DFT results

Q: What does PET-MAD-S 1.6+D3(BJ) (machine-learned potential) give for cubic perovskite PbCsF₃ (2 GPa)?
A: The longitudinal sound speed in the polycrystalline material is 3.605 km s⁻¹, the shear sound speed (polycrystalline) is 1.765 km s⁻¹ and the elastic-constant Debye temperature T_D is 212.6 K.

When TlCl (Pm-3m) is measured, the longitudinal speed of sound is 2.26 km/s (298 K), the transverse speed of sound is 1.159 km/s (CsCl type, 298 K, Hill average from single-crystal constants, ultrasonic pulse) and the Debye temperature is 125.6 K (CsCl type, 300 K, from elastic constants, Hill average from single-crystal constants).
Q: What does PET-MAD-S 1.6 (machine-learned potential) give for B2 TlCl?
A: The longitudinal sound speed in the polycrystalline material is 2.384 km s⁻¹, the shear sound speed (polycrystalline) is 1.239 km s⁻¹ and the elastic-constant Debye temperature T_D is 135.5 K.

Q: What does MACE-MPA-0 (machine-learned potential) give for BiTaK₂O₆ (space group Fm3̄m)?
A: The longitudinal sound speed in the polycrystalline material is 6.008 km s⁻¹, the shear sound speed (polycrystalline) is 3.632 km s⁻¹ and the elastic-constant Debye temperature T_D is 491.9 K.

Experiment gives Cr3Si (Pm-3n) a Debye temperature of 439 K (film, from parallel-resistor fit to resistivity curve, Bloch-Grüneisen resistivity fit).
Q: What does PET-OMat-S (machine-learned potential) give for Cr₃Si (space group Fm3̄m)?
A: The longitudinal sound speed in the polycrystalline material is 6.562 km s⁻¹, the shear sound speed (polycrystalline) is 3.728 km s⁻¹ and the elastic-constant Debye temperature T_D is 542.2 K.

Experimentally, unstrained VN (B1, Fm-3m) has a Debye temperature of 420 K (calorimetric, computed per mole of metal atoms only, low-temperature specific heat).
Task: estimate the r2SCAN meta-GGA result for rock-salt VN (cell parameters taken from TiN) (remark: doubtful).
Answer: longitudinal sound speed in the polycrystalline material 6.351 km s⁻¹, shear sound speed (polycrystalline) 2.731 km s⁻¹ and elastic-constant Debye temperature T_D 433.4 K

Task: estimate the SevenNet-0 (machine-learned potential) result for PbRb₂Cl₆ (space group Fm3̄m).
Answer: longitudinal sound speed in the polycrystalline material 1.845 km s⁻¹, shear sound speed (polycrystalline) 0.885 km s⁻¹ and elastic-constant Debye temperature T_D 92.70 K

Task: estimate the DFT (PBEsol) result for SnSi7 (space group P-43m) (on the lattice of GeSi7).
Answer: longitudinal sound speed in the polycrystalline material 7.386 km s⁻¹, shear sound speed (polycrystalline) 3.990 km s⁻¹ and elastic-constant Debye temperature T_D 485.6 K

Task: estimate the SevenNet-l3i5 (machine-learned potential) result for IrFeVGe (space group F4̄3m) (remark: not the ground state).
Answer: longitudinal sound speed in the polycrystalline material 4.749 km s⁻¹, shear sound speed (polycrystalline) 2.055 km s⁻¹ and elastic-constant Debye temperature T_D 292.2 K

Experiment gives C (Fd-3m) a longitudinal speed of sound of 18.2 km/s (cubic), a transverse speed of sound of 12.35 km/s (295 K, Voigt-Reuss-Hill average of measured elastic constants) and a Debye temperature of 1860 K (diamond, approximate).
Task: estimate the rev-vdW-DF2 result for C (space group Fd3̄m).
Answer: longitudinal sound speed in the polycrystalline material 17.92 km s⁻¹, shear sound speed (polycrystalline) 12.14 km s⁻¹ and elastic-constant Debye temperature T_D 2209 K

Task: estimate the SevenNet-0 (machine-learned potential) result for PbSrHf2O6 (space group Fm-3m).
Answer: longitudinal sound speed in the polycrystalline material 5.727 km s⁻¹, shear sound speed (polycrystalline) 3.195 km s⁻¹ and elastic-constant Debye temperature T_D 436.5 K

Q: What does SevenNet-l3i5 (machine-learned potential) give for TiPbSr₂O₆ (space group Fm3̄m)?
A: The longitudinal sound speed in the polycrystalline material is 6.027 km s⁻¹, the shear sound speed (polycrystalline) is 3.188 km s⁻¹ and the elastic-constant Debye temperature T_D is 440.8 K.

Task: estimate the PET-MAD-S 1.6 (machine-learned potential) result for AlPdLi₂ (space group F4̄3m).
Answer: longitudinal sound speed in the polycrystalline material 4.912 km s⁻¹, shear sound speed (polycrystalline) 2.565 km s⁻¹ and elastic-constant Debye temperature T_D 354.0 K